Simulation summary

* CaRh3Ge2 (space group P6/mmm): GGA-PBEsol bulk elastic modulus 155 GPa
* TlYbSe2 (space group P63/mmc): GGA-PBEsol bulk elastic modulus 47 GPa
* B2 TiCo (space group Pm-3m): r2SCAN meta-GGA bulk elastic modulus 159 GPa [experimental value: bulk modulus 154 GPa]
* IrCu4Al5 (space group P4/mmm): PET-OMat-S (machine-learned potential) (remark: doubtful: it relaxed to a cell whose proportions differ from the given one's by over 8%) bulk elastic modulus 135 GPa